Calculated properties

We ran G0W0 with spin-orbit coupling on BaAuO<sub>2</sub> (C2/m) and found that its calculated E<sub>g</sub> is 2.93 eV.
We ran r2SCANh on Hf<sub>7</sub>Ti(CN<sub>2</sub>)<sub>16</sub> (C2) and found that its calculated E<sub>g</sub> is 2.87 eV.
We ran HSE06 on indium(I) iodide (Cmcm) and found that its calculated E<sub>g</sub> is 1.62 eV.
We ran r2SCAN on SmIr<sub>2</sub>B<sub>2</sub> (Fddd) (remark: 4f levels left out) and found that its calculated E<sub>g</sub> is 0.00 eV.
We ran DD-r2SCANH with spin-orbit coupling on Cd<sub>2</sub>Zn<sub>2</sub>Te<sub>3</sub>Se (C2) and found that its calculated E<sub>g</sub> is 1.82 eV.
We ran r2SCAN on potassium (Im-3m) and found that its calculated E<sub>g</sub> is 0.00 eV. In experiments on it, the band gap is 0 eV (a metal, no gap).
When SrIr<sub>2</sub>Ge<sub>2</sub> (I4/mmm) is calculated with r2SCAN, the calculated E<sub>g</sub> is 0.00 eV.
We ran HSE06 on Sr<sub>2</sub>Bi<sub>2</sub>S<sub>5</sub> (P-3m1) and found that its calculated E<sub>g</sub> is 1.78 eV.
We ran HSE06 on Mg2ZnO3 (Cmc21) and found that its calculated E<sub>g</sub> is 4.29 eV.
We ran GW (G0W0 from r2SCAN) on zinc-blende MgSe (F-43m) (start: r²SCAN) and found that its calculated E<sub>g</sub> is 4.63 eV. Measurements on MgSe (F-43m) find a band gap of 4.05 eV (zinc blende, 300 K).
When rhombohedral BaTiO3 (R3m) is calculated with HSE06, the calculated E<sub>g</sub> is 4.11 eV. When BaTiO3 (perovskite) is measured, the band gap is 3.2 eV (approximate, undoped).
We ran HSE06 on Ca<sub>18</sub>Ga<sub>17</sub>SbSe<sub>18</sub>S<sub>27</sub> (P3m1) and found that its calculated E<sub>g</sub> is 1.23 eV.
We ran r2SCAN on alpha-silver metavanadate (C2/c) and found that its calculated E<sub>g</sub> is 2.00 eV.
We ran HSE06 on Ca<sub>3</sub>AlN<sub>3</sub> (P2<sub>1</sub>/c) and found that its calculated E<sub>g</sub> is 3.70 eV.
When Ag<sub>3</sub>CuGa<sub>20</sub>S<sub>32</sub> (I-42m) is calculated with DD-r2SCANH with spin-orbit coupling, the calculated E<sub>g</sub> is 2.66 eV.
When TlBSe3 (Cc) is calculated with DD-r2SCANH with spin-orbit coupling, the calculated E<sub>g</sub> is 1.67 eV.